* Na3F2Cl in C2/c: DFT-PBEsol relative permittivity ε_r (electronic contribution, averaged over directions) 2.163, long-wavelength refractive index n_∞ averaged over polarisation directions 1.471
* Sr2PNbTe6 in P-3m1: DFT-PBEsol formation energy -0.56 eV atom⁻¹
* BiTaS2 in No. 166: DFT (LDA) calculated energy band gap 0.00 eV
* α-NiS in P63/mmc, +1.2% biaxial strain in the (11-20) plane: PET-OMat-S (machine-learned potential) volume per atom 13.4 Å^3/atom; vs measured: unstrained NiS (P63/mmc): volume 13.71 Å³/atom (300 K, diffraction)
* HfTaCN in No. 160: PET-MAD-S 1.6 (machine-learned potential) volume per atom 11.5 Å^3/atom
* HfSiC2 in No. 115: DFT-PBE bulk elastic modulus 167 GPa
* Fe2SnGe in No. 187: DFT-PBE calculated energy band gap 0.00 eV
* K2BaMgP2O8 in No. 164, -0.5% biaxial strain in the (0001) plane: DFT-r2SCAN lattice parameter a 5.398 Å, unit cell dimension c 7.234 Å, calculated density 3.909 g/cm3, average nearest-neighbour interatomic distance 1.827 Å, shortest Mg–X distance (X in the first shell) 2.101 Å, longest Mg bond length in the first coordination shell 2.101 Å
* Ga4InP4As in No. 160: DFT-r2SCAN hole effective mass (harmonic mean over directions) 0.241 m_0
* NaBaZrBiO6 in No. 129: MACE-MPA-0 (machine-learned potential) formation energy -2.31 eV atom⁻¹
* B20 CoGe in P213: DFT-PBEsol formation energy -0.30 eV atom⁻¹
* chromium(III) tantalate in No. 65, -3% biaxial strain in the (001) plane, other dimensions held: DFT-PBE average nearest-neighbour interatomic distance 1.946 Å, shortest Ta–X distance (X in the first shell) 1.944 Å, longest Ta bond length in the first coordination shell 1.995 Å
* L10 PtNi in P4/mmm: DFT (LDA) density of states within about 0.4 eV of the Fermi energy 1.710 states/eV per atom
* bct Sn in I4/mmm, started as Immm: DFT-r2SCAN calculated energy band gap 0.00 eV; vs measured: Sn (α (gray tin), Fd-3m): band gap 0.0 eV (zero-gap)
* tetragonal strontium tungsten oxide, at 4 GPa: PET-OMAD-S (machine-learned potential) (remark: without LO-TO splitting) highest phonon wavenumber at q = 0 (without LO–TO splitting) 918 cm-1; vs measured: SrWO4 (I41/a) at ambient pressure: highest zone-centre phonon 921 cm⁻¹ (room-temperature Raman scattering)
* NaLaVO4 in No. 107: PET-OMat-S (machine-learned potential) (remark: without LO-TO splitting) highest phonon wavenumber at q = 0 (without LO–TO splitting) 685 cm-1